Calculated properties

Q: What does DFT (PBEsol) give for the ilmenite-type ZnGeO3(10-11) surface (R-3, no. 148) (8.2 Å film)?
A: The computed energy gap is 1.75 eV.

Q: What does DFT (PBEsol) give for Rh6CrReAs8 (Cm, no. 8)?
A: The computed energy gap is 0.00 eV.

Task: estimate the evGW0@r²SCAN result for Cs3RbBa4As2Sb2 (I4mm, no. 107).
Answer: computed energy gap 1.56 eV

Task: estimate the HSE12 result for the Cs2In2As2O(010) surface (C2/m, no. 12) (10.8 Å film).
Answer: computed energy gap 1.70 eV

Q: What does hybrid DFT (HSE06) give for the (010) surface of WSi3C4 (Cm) (6.2 Å film)?
A: The computed energy gap is 0.21 eV.

Task: estimate the HISS result for Zr2N2Te (P6_3/mmc, no. 194).
Answer: computed energy gap 0.00 eV

Task: estimate the AM05 result for the (001) surface of GeO2 (C2/m) (10.6 Å film).
Answer: computed energy gap 2.59 eV
When bulk GeO2 (rutile, P42/mnm) is measured, the band gap is 4.6 eV.

Q: What does BLYP give for Nb2NiSi2 (C2/m, no. 12)?
A: The computed energy gap is 0.00 eV.

Q: What does hybrid DFT (HSE06) give for the tetragonal CsTcO4(001) surface (3.5 Å film) (remark: doubtful)?
A: The computed energy gap is 5.54 eV.

Q: What does DFT (r2SCAN) give for Ru3Rh (Imm2, no. 44)?
A: The computed energy gap is 0.00 eV.

Q: What does hybrid DFT (HSE06) give for the Y6NiBr10(010) surface (P-1, no. 2) (8.1 Å film)?
A: The computed energy gap is 1.19 eV.

Q: What does DFT (PBEsol) give for NbReS2Te2 (Imm2, no. 44)?
A: The computed energy gap is 0.00 eV.

Q: What does PBEsol+DMFT give for CrMoB2 (Amm2, no. 38)?
A: The computed energy gap is 0.00 eV.

Q: What does hybrid DFT (HSE06) give for Sc3Pt2Al (Immm, no. 71)?
A: The computed energy gap is 0.00 eV.

Q: What does DFT (r2SCAN) give for Cu4In3Sn3Sb2 (Cm, no. 8)?
A: The computed energy gap is 0.00 eV.

Task: estimate the HSEsol result for Na2UI6 (R-3, no. 148).
Answer: computed energy gap 2.30 eV

Q: What does hybrid DFT (HSE06) give for the (110) surface of HfAu2Zn (Fm-3m) (9.2 Å film)?
A: The computed energy gap is 0.00 eV.

Q: What does SCAN+rVV10 give for K2PdS2 (Immm, no. 71)?
A: The computed energy gap is 1.33 eV.

Task: estimate the DFT (PBEsol) result for the IrSbP(001) surface (P2_1/c, no. 14) (8.6 Å film).
Answer: computed energy gap 0.00 eV

Q: What does hybrid DFT (HSE06) give for the Ga5P3As2(010) surface (Cm, no. 8) (5.9 Å film)?
A: The computed energy gap is 0.97 eV.
Measurements on bulk GaAs0.4P0.6 (alloy, F-43m) find a band gap of 2.1 eV (300 K).

Q: What does PBEsol+DMFT give for the (101) surface of Cu2SiSe4 (I-42m) (9.5 Å film)?
A: The computed energy gap is 0.00 eV.

Q: What does DFT (r2SCAN) give for YCu2AlGa (Fmm2, no. 42)?
A: The computed energy gap is 0.00 eV.

Task: estimate the HISS result for La4Al2O (I4/mmm).
Answer: computed energy gap 0.00 eV

Task: estimate the HSE12s result for Ti3Ge (Cmcm, no. 63).
Answer: computed energy gap 0.00 eV

Q: What does hybrid DFT (HSE06) give for the Zr2TiAl3(10-10) surface (P6_3/mmc, no. 194) (9.3 Å film)?
A: The computed energy gap is 0.00 eV.

Q: What does hybrid DFT (HSE06) give for a 2D sheet of Sn3Se4 (R-3m, no. 166) (1 layer)?
A: The computed energy gap is 0.00 eV.

Q: What does DFT (PBEsol) give for the SrMgGaGe2(100) surface (I-4m2, no. 119) (4.3 Å film)?
A: The computed energy gap is 0.00 eV.

Q: What does HSEsol+SOC give for the WMoCr(11-20) surface (P3m1, no. 156) (4.3 Å film)?
A: The computed energy gap is 0.00 eV.

Q: What does sX-LDA give for a (110)-oriented film of AgBSe2 (about 8 Å thick (on the ordered crystal's own axes), with Te for the outermost Se)?
A: The computed energy gap is 1.89 eV.

Task: estimate the DFT (LDA) result for the Sc2ZrGa2(101) surface (P4/mbm, no. 127) (12.3 Å film).
Answer: computed energy gap 0.00 eV

Task: estimate the hybrid DFT (HSE06) result for AlGa3PAs2Sb (P1, no. 1).
Answer: computed energy gap 1.43 eV

Q: What does PBEsol+DMFT give for the Y2FeGa6(111) surface (Fm-3m, no. 225) (14.8 Å film)?
A: The computed energy gap is 0.00 eV.